DFT results

## intermetallic Ca5Rh in Pnma
r2SCAN results
density: 2.44 g/cm³
energy above competing phases: -12 meV/atom
cohesive energy: 2.86 eV/atom
states at Fermi level: 0.65 per eV per atom

## zirconium niobium carbide ZrNb2C in Cmmm
r2SCAN+rVV10 results
density: 7.39 g/cm³
energy above competing phases: 87 meV/atom
cohesive energy: 7.25 eV/atom
states at Fermi level: 0.54 per eV per atom

## Heusler Fe2VSi(110)
r2SCAN results
work function: 4.6 eV

## intermetallic ThCu6 in Pnma
r2SCAN results
formation energy: -0.1 eV per atom

## CuIn3Sb2Te2 in Cm
r2SCAN+rVV10 results
volume: 32 Å³ per atom

## delafossite CuAlO2 in R-3m
DD-RSH-CAM with spin-orbit coupling results
calculated excess of the least direct gap over the band gap by DD-RSH-CAM: 0.89 eV

## ZnMnTeO6 in P-31c
r2SCAN results
density: 5.93 g/cm³
energy above competing phases: -10 meV/atom
cohesive energy: 4.18 eV/atom

## intermetallic HoIn in Pm-3m
PBEsol results
volume: 25 Å³ per atom
observed: volume 26.88 Å³/atom (diffraction)

## LaIn2Se4 in R-3m, (0001) surface
rev-vdW-DF2 results
work function: 4.6 eV

## monoclinic NiP2 in C2/c
r2SCAN results
bulk modulus: 120 GPa

## HfGeTe4 in Cmc2_1
r2SCAN+D4 results
magnetic moment: 0.0 μB per atom

## lanthanum zinc nickel oxide La2ZnNiO6 in R-3, (10-14) surface plane
r2SCAN results
adsorption energy of whole CH4 in r2SCAN: -0.15 eV

## intermetallic MgAg6Al3(001) in P2_1/m
r2SCAN results
surface energy: 0.9 J/m²

## inverse perovskite Sc3InN(210)
r2SCAN+rVV10 results
surface energy: 2.0 J/m²

## Zn2TeS in Cm
HSE06 results
calculated band gap: 2.2 eV
observed: ZnS0.5Te0.5 (alloy): band gap 2.36 eV

## intermetallic V3W5 in P4/mmm
r2SCAN results
volume: 15 Å³ per atom